* As2In6P3Sb [P31m], +2% biaxial strain in the (0001) plane: GFN1-xTB (tight binding) strain energy 6.911 meV per atom, average of the two in-plane principal stresses (tension taken as positive) 1.929 GPa
* fluorite-type AuGa2: PBEsol mean density of states in a window of roughly ±0.2 eV centred on E_F 0.307 states/eV per atom, mean Fermi speed 11.19 10⁵ m/s, temperature of fusion (T_fus) 693.1 K [observed: melting point = 764 K]
* ZrTe2 (zirconium ditelluride), 2D slab: AM05 work function Φ 4.80 eV
* BiGeSbTe4 [I-4m2]: PBE (remark: without LO-TO splitting) top zone-centre optical mode 100 cm-1
* AlNi8Ta3 [R3m]: PET-OMat-S (machine-learned potential) cell volume per atom 12.6 Å³/atom
* BaO6Ru2Sr [Imm2]: MACE-MPA-0 (machine-learned potential) cell volume per atom 13.0 Å³/atom
* Ba2HfSe6Ti [Pmm2]: PBE cell volume per atom 27.8 Å³/atom
* Ga2Pt2SrTi [Imm2], at 0.5 GPa: rev-vdW-DF2 mean density of states in a window of roughly ±0.2 eV centred on E_F 0.694 states/eV per atom
* Mo3NbS8 [Pmm2], -2.4% biaxial strain in the (010) plane: r2SCAN+D3(BJ) cell volume per atom 17.4 Å³/atom
* CaZrO3 [Cm], -2.4% biaxial strain in the (010) plane: r2SCAN (remark: doubtful) direction-averaged hole mass m_h (harmonic mean) 3.668 m0
* CSi3 [P3m1], +1.2% uniaxial strain along [0001]: PBEsol theoretical bandgap energy 0.00 eV
* KSrCl3 [P4/mbm]: PET-OMAD-S (machine-learned potential) compression modulus 23 GPa
* AgAuCd2As2 [R3m]: PET-OMat-S (machine-learned potential) formation energy from the elements 0.05 eV/atom
* rock-salt calcium oxide, +3% biaxial strain in the (001) plane, other dimensions held: PBE (remark: without LO-TO splitting) top zone-centre optical mode 263 cm-1 [observed: unstrained CaO (Fm-3m): highest zone-centre phonon = 311 cm⁻¹]
* HgMgS2 [R3m], +1.5% biaxial strain in the (0001) plane: vdW-DF-cx (remark: without LO-TO splitting) top zone-centre optical mode 331 cm-1
* AlGaNSb [Pmm2]: revPBE Fermi-level density of states 0.308 states/eV per atom, mean Fermi speed 7.635 10⁵ m/s
* EuFe2PAs [I4mm]: PBE (remark: doubtful) mean density of states in a window of roughly ±0.2 eV centred on E_F 0.871 states/eV per atom, spin polarisation in the vicinity of the Fermi level 40.60 %
* Sb2Te3 (antimony telluride), 2D slab, +1.6% uniaxial strain along a shortest lattice vector, other dimensions held: PBEsol ionization potential 4.97 eV
* matlockite-type ClFSr, -2.4% biaxial strain in the (001) plane: revPBE direction-averaged hole mass m_h (harmonic mean) 1.504 m0
* Cs2TiCl3Br3 [R3m], at 1.5 GPa: PBEsol (remark: without LO-TO splitting) top zone-centre optical mode 322 cm-1
* ZnTe [F-43m], +0.5% biaxial strain in the (001) plane: PBE (remark: without LO-TO splitting) top zone-centre optical mode 166 cm-1 [observed: unstrained ZnTe (zinc blende, F-43m): highest zone-centre phonon = 177 cm⁻¹ (single crystal, 300 K, off-resonance Raman)]
* FeSe (iron selenide) [P63/mmc]: PBEsol unit-cell parameter a 3.733 angstrom, unit-cell edge length c 4.908 angstrom, volumetric mass density 7.560 g cm⁻³, mean nearest-neighbour distance 2.467 angstrom [observed: a = 3.636, c = 5.946 Å (diffraction), density = 6.7 g/cm³ (hexagonal, 298 K)]
* TiW3 [P2/m]: LDA unit-cell parameter a 2.727 angstrom, b-axis length 4.396 angstrom, unit-cell edge length c 5.153 angstrom, volumetric mass density 16.38 g cm⁻³, mean nearest-neighbour distance 2.676 angstrom, lattice parameter β (conventional cell) 100.4 deg
* Cs2TiF6 (cesium hexafluorotitanate) [P-3m1], +1.5% biaxial strain in the (0001) plane, other dimensions held: PBE0 theoretical direct band gap 7.950 eV